formula & space group & case & theory & remark & result & experiment \\
\hline
half-Heusler FeTaSb & - & - & DFT-PBEsol & - & cell volume per atom 17.0 Å³ per atom & - \\
PbTe & - & sheet & DFT (LDA) & - & valence band maximum below the vacuum level 4.60 eV & - \\
Mo2SSe3 & #44 & (010) in-plane biaxial strain of +1% & rev-vdW-DF2 & - & calculated band gap 0.65 eV & - \\
ZnCd2MgTe4 & #8 & +1% uniaxial strain parallel to [001] & DFT-PBE & - & calculated band gap 0.97 eV & - \\
Janus SnSSe & #156 & at 2 gigapascals & hybrid DFT (HSE06) & - & calculated E_g^dir 1.755 eV & - \\
B2AsSb & P-4m2 & +2% biaxial strain in the (001) plane, other dimensions held & DFT (r2SCAN) & - & strain-induced change in total energy 10.94 meV atom⁻¹; average in-plane normal stress (+ tensile, − compressive) 5.343 GPa & - \\
zinc-blende GaAs & F-43m & - & PBEsol0 & - & calculated band gap 1.50 eV & band gap 1.4 eV (300 K) \\
LiAgClBr & P4/mmm & +2.4% biaxial strain in the (100) plane, other dimensions held & DFT-PBE & without LO-TO splitting & top zone-centre optical mode 134 cm⁻¹ & - \\
MoWSe3Te & #156 & - & DFT (LDA) & - & calculated E_g^dir 1.326 eV & - \\
SnNb2Ba3O9 & #65 & using the Ba3Ti2SnO9 cell parameters & DFT-PBEsol & - & density of states N(E) averaged over approximately E_F ± 0.4 eV 0.206 states/eV per atom & - \\
Na2H2OS & Pm & - & vdW-DF-C09 & - & cell volume per atom 13.8 Å³ per atom & - \\
Zr3Si2 & #127 & - & DFT (r2SCAN) & - & cell volume per atom 18.7 Å³ per atom & - \\
MoWTa2Se8 & #156 & +3% biaxial strain in (0001), no Poisson relaxation & PBE+D3(BJ) & doubtful & density of states N(E) averaged over approximately E_F ± 0.4 eV 0.355 states/eV per atom & - \\
Co16VLa2 & #160 & - & DFT-PBE & - & magnetization M 1.05 μB/atom & - \\
BiTaAl2O8 & #3 & - & DFT-PBEsol & - & electron band mass 0.56 m_e & - \\
NaCl-type terbium nitride & - & - & DFT-PBE & - & cell volume per atom 14.8 Å³ per atom & volume 15.01 Å³/atom (diffraction) \\